Sc2PdCu2 (I4/mmm) was studied in phonons alone in r²SCAN, at 300 K, where its r2SCAN electron mean free path at 300 K equals 10.4 nm. monoclinic K2Hf2S5 (C2/m) (wavelength: 850, thickness: 1000, diameter: 20, bias: 1, gap: HSE06, bands: hse06) was studied in HSE06, with r²SCAN's spin-orbit correction, where its theoretical photodiode band gap equals 1.93 eV. rhombohedral BaCa6Mg6 (R3m) was studied in DFT (r2SCAN), where its density equals 1.99 g/cm^3, its E_hull (compound itself excluded from the hull) equals 45 meV atom⁻¹, its atomisation energy per atom equals 1.96 eV per atom and its total DOS at the Fermi energy equals 0.81 per eV per atom. PKU-5 (Al4B6O15) was studied in DFT (r2SCAN), where its shear modulus μ equals 80 GPa and its modulus of elasticity equals 195 GPa. orthorhombic La3FeO6 (Cmc21) was studied in DFT (r2SCAN), where its density equals 5.96 g/cm^3, its E_hull (compound itself excluded from the hull) equals 1 meV atom⁻¹ and its atomisation energy per atom equals 6.59 eV per atom. The (0001) surface of β-As2Te3 (R-3m) was studied in r²SCAN+D4, where its surface energy γ equals 0.15 J/m2. Within DFT (r2SCAN), the (107) surface of tetragonal Rh5Pt2 (I4/mmm) is found to have a WF of 5.31 eV. Within DFT (r2SCAN), orthorhombic MoRh2 (Pnma) is found to have a net spin moment of 0.00 μB/atom. Within DFT (r2SCAN), Heusler Co2TiAl (Fm-3m) is found to have a formation energy of -0.61 eV per atom. Measurements on it find a formation enthalpy of -220 kJ/mol (powder, 298 K, high-temperature direct synthesis calorimetry). tetragonal Ta4FeGa (P4/mcc) was studied in DFT (r2SCAN), where its net spin moment equals 0.00 μB/atom. Within DFT (r2SCAN), the (10-10) surface of hexagonal Pd2InTe (P-6m2) is found to have a surface energy γ of 0.76 J/m2. CaB2O4(I) was studied in DFT (r2SCAN), where its formation energy equals -2.91 eV per atom. Experimentally, it has a formation enthalpy of -2030.9 kJ/mol (single crystal, 298 K). monoclinic Sb4Se3S3 (P21/m) was studied in r²SCAN+rVV10, where its cell volume per atom equals 26.4 Å³ per atom. rhombohedral Mn3CoSi4 (R3) was studied in DFT (r2SCAN), where its shear modulus μ equals 107 GPa and its modulus of elasticity equals 269 GPa. Within r²SCAN+rVV10, hexagonal K4Au6S5 (P-62c) is found to have a shear modulus μ of 9 GPa and a modulus of elasticity of 25 GPa. tetragonal Zr5In4Al (P4/m) was studied in DFT (r2SCAN), where its bulk modulus B equals 102 GPa.